Simulation summary

Cu3 Mo3 Pt2 (No. 115)
functional: PET-OMat-S (machine-learned potential)
remark: without LO-TO splitting
top optical phonon: 212 cm⁻¹

Ag2HgGeS4 (I-4)
functional: MS1
mean electron mass: 0.11 electron masses

ZnPbF6 (R-3), +3% uniaxial strain along [1-100], other dimensions held
functional: PBEsol
calculated band gap: 1.9 eV

Cu1 Ga4 In1 Y1 (No. 123)
functional: PBEsol
volume: 18 Å³ per atom

Hf2Ru6C (Fm-3m)
functional: r2SCAN
volume: 14 Å³ per atom

RhPt3 (Pmmm)
functional: r2SCAN
bulk modulus: 276 GPa

S4 Sc2 Ti1 (No. 65)
functional: rVV10
volume: 19 Å³ per atom

cubic inverse perovskite Ca3GeO, uniaxial [001] strain of +1.5%, laterally clamped
functional: HSE06
calculated smallest direct gap: 0.445 eV
energy relative to the unstrained cell: 1.908 meV/atom
uniaxial stress, positive in tension: 1.900 GPa
measured: Ca3GeO (Imma): optical gap 0.8 eV (from a Tauc plot for a direct gap, at room temperature, by diffuse reflectance, on a pressed powder)

Al1 Cd1 In1 S4 (No. 82)
functional: TPSS
remark: doubtful: it includes the strain energy of another functional's geometry
energy of formation: -0.7 eV per atom

Al3 As1 P2 (No. 119), at 2 gigapascals
functional: PBEsol
lowest optical phonon at the zone centre (negative if imaginary): 97.33 cm⁻¹
mean lattice thermal conductivity at 300 K: 41.68 W/(m K)
lattice thermal conductivity across the c axis at 300 K: 46.65 W/(m K)
mean lattice thermal conductivity at 300 K with a single isotope of each element: 41.68 W/(m K)

Hf1 Pt1 Se6 Zr1 (No. 156), +1% biaxial strain in (0001), no Poisson relaxation
functional: sX-LDA
calculated band gap: 0.1 eV

Al4 As1 In2 N5 (No. 8)
functional: SOGGA11
density of states within about 0.4 eV of the Fermi level: 0.052 states/eV per atom